Computed values

compound & symmetry & case & functional & volume [Å³/atom] & measured \\
\hline
LiScPb2O6 & No. 146 & - & MACE-MPA-0 (machine-learned potential) & 13 & - \\
Ag3P11 & Cm & -1.5% biaxial strain in the (001) plane & DFT (PBEsol) & 19 & unstrained Ag3P11 (Cm): volume 20.31 Å³/atom (diffraction) \\
TaWIr6 & No. 187 & - & r2SCAN meta-GGA & 15 & - \\
YPt3Ge & P4mm & - & HSE12s & 18 & - \\
SnTiO3 & I4/m & - & SevenNet-0 (machine-learned potential) & 15 & - \\
Cu3In2Sn & Amm2 & - & r2SCAN meta-GGA & 18 & - \\
LiNbO3-type lithium tantalate & - & - & HSE06 hybrid DFT & 11 & volume 10.56 Å³/atom (diffraction) \\
ScPt2Cd & No. 123 & pressurized to 20 GPa & TM & 15 & - \\
orthorhombic strontium stannate & No. 62 & - & DFT (PBEsol) & 13 & volume 13.07 Å³/atom (diffraction) \\
Ca3Zn & No. 63 & - & DFT (PBEsol) & 33 & - \\
C6H2Br2N2O & No. 19 & pressurized to 2 GPa & r2SCAN+D3(BJ) & 12 & C6H2Br2N2O (P212121) at ambient pressure: volume 13.87 Å³/atom (200 K, diffraction) \\
CsSn2Br5 & No. 140 & uniaxial [110] strain of -3% & r2SCAN meta-GGA & 35 & unstrained CsSn2Br5 (I4/mcm): volume 34.36 Å³/atom (diffraction) \\